Task: estimate the r2SCAN meta-GGA result for YHf2N3 (space group P-3m1).
Answer: E_form -2.03 eV atom⁻¹

Task: estimate the r2SCAN meta-GGA result for monoclinic SrNiPtGe (space group P2/m) (1:1 superlattice).
Answer: E_form -0.61 eV atom⁻¹

Q: What does r2SCAN meta-GGA give for orthorhombic Cu3Si (tricopper silicide) (space group Pmmn)?
A: The E_form is -0.06 eV atom⁻¹.
In experiments on Cu3Si (phase not stated), the formation enthalpy is -13.6 kJ/mol.

Task: estimate the r2SCAN meta-GGA result for orthorhombic TaAl2 (space group Pnma).
Answer: E_form -0.32 eV atom⁻¹

Q: What does GGA-PBEsol give for tetragonal Ta4WRu (space group P4/mmm)?
A: The E_form is -0.22 eV atom⁻¹.

Task: estimate the r2SCAN meta-GGA result for tetragonal Mo2CoNi (space group I4/mmm).
Answer: E_form 0.07 eV atom⁻¹

Task: estimate the SevenNet-l3i5 (machine-learned potential) result for orthorhombic CaPbCu4O6 (space group Pmm2) (1:1 superlattice).
Answer: E_form -1.02 eV atom⁻¹

Task: estimate the BLYP result for AlY3C (space group Pm-3m) (remark: doubtful: it includes the strain energy of another functional's geometry).
Answer: E_form -0.56 eV atom⁻¹

Task: estimate the PET-OMat-S (machine-learned potential) result for PdNi3 (space group P63/mmc).
Answer: E_form 0.05 eV atom⁻¹

Q: What does SevenNet-l3i5 (machine-learned potential) give for ErPS4 (space group I41/amd)?
A: The E_form is -0.92 eV atom⁻¹.

Q: What does LAK give for hexagonal ScSb (scandium antimonide) (space group P63/mmc) (remark: doubtful: it includes the strain energy of another functional's geometry)?
A: The E_form is -0.92 eV atom⁻¹.
Experiment gives ScSb (Fm-3m) a formation enthalpy of -224 kJ/mol, or -1.161 eV/atom (298 K, direct synthesis calorimetry).

Task: estimate the vdW-DF3-opt1 result for rhombohedral WB2 (tungsten diboride) (space group R-3m) (remark: doubtful: it includes the strain energy of another functional's geometry).
Answer: E_form -0.36 eV atom⁻¹

Task: estimate the r2SCAN+rVV10 result for cubic TiRhNi4 (space group F-43m).
Answer: E_form -0.27 eV atom⁻¹

Task: estimate the r2SCAN meta-GGA result for SrMg2As2 (space group I4/mmm).
Answer: E_form -1.03 eV atom⁻¹

Q: What does GGA-PBEsol give for A15 Cr3Pt?
A: The E_form is -0.02 eV atom⁻¹.

Task: estimate the r2SCAN meta-GGA result for orthorhombic Ti2Cu3Ag3 (space group Pmm2) (1:1 superlattice).
Answer: E_form 0.08 eV atom⁻¹